DFT results

Crystal & Space group & System & observed & Method & Volume per atom [Å^3/atom] \\
\hline
NaLiScSbS4 & P2/m & - & - & PET-OMAD-S (machine-learned potential) & 19.8 \\
MgTiFe4 & F-43m & +0.5% uniaxial strain along [111] & - & EAM (force field) & 14.1 \\
Nb$_{6}$FeBi$_{2}$ & P$\bar{6}$2m, hexagonal & (11$\bar{2}$0) plane strained biaxially by -3% & - & r2SCAN meta-GGA & 18.5 \\
RhPtCuAl$_{3}$ & Pmm2, orthorhombic & - & - & DFT (PBEsol) & 16.3 \\
WTi$_{2}$Mo$_{2}$C$_{5}$ & R3m, rhombohedral & (0001) plane strained biaxially by -1.2% & - & DFT (PBEsol) & 9.9 \\
ScAgV2O7 & C2 & - & - & HSE06 hybrid DFT & 13.8 \\
IrNiCu$_{2}$Ag$_{3}$ & Cm, monoclinic & - & - & r2SCAN meta-GGA & 14.2 \\
ZrMn$_{2}$Ga$_{3}$ & P4/mmm, tetragonal & - & - & DFT (PBEsol) & 14.7 \\
In6N4PAs & P3m1 & - & - & OFR2 & 18.8 \\
Hf2VPt & P4/mmm & - & - & HSE06 hybrid DFT & 17.7 \\
Ru$_{11}$Si$_{5}$ & Pm$\bar{3}$m, cubic & - & - & DFT (PBEsol) & 13.0 \\
Ca$_{2}$N$_{2}$Br & C2/c, monoclinic & (010) plane strained biaxially by -0.5% & - & r2SCAN meta-GGA & 18.0 \\
Ga$_{4}$AlBP$_{6}$ & P3m1, trigonal & - & - & PET-OMat-S (machine-learned potential) & 19.3 \\
cubic perovskite BaBiO$_{3}$ & - & pressurized to 6 GPa & BaBiO3 (C2/m) at ambient pressure: volume 16.35 Å³/atom (diffraction) & PET-MAD-S 1.6 (machine-learned potential) & 15.8 \\
Fe$_{2}$Rh$_{2}$Pd$_{3}$ & R3m, rhombohedral & - & - & DFT (PBEsol) & 13.5 \\
Al$_{4}$BPAs$_{4}$ & Imm2, orthorhombic & - & - & r2SCAN meta-GGA & 20.5 \\